Simulation summary

Compound	Space group	System	Functional	Mean atomic volume [Å³/atom]	expt.
HfTiMn3Ge4	Fmm2	-	MACE-MPA-0 (machine-learned potential)	15.0	-
In3AuAl3Ge2	P-62m	under biaxial strain of -1.2% in the (10-10) plane	DFT-r2SCAN	19.8	-
CuScAlSe2Te2	C2	-	DFT-PBEsol	25.9	-
LaScO3 (lanthanum scandium oxide)	P3m1	-	DFT-PBEsol	13.6	LaScO3 (Pnma): volume = 13.31 Å³/atom (diffraction)
4H-ZnS	P63mc	-	Stillinger-Weber (force field)	19.7	volume = 19.81 Å³/atom (4-layer polytype, diffraction)
WRhPtPd	P4mm	-	PET-OMat-S (machine-learned potential)	15.2	-
ilmenite cadmium metatitanate	-	-	DFT-r2SCAN	11.9	volume = 11.85 Å³/atom (diffraction)
Mg6Pd2AlGa	Pmm2	+1% [010] uniaxial strain	DFT-PBEsol	19.1	-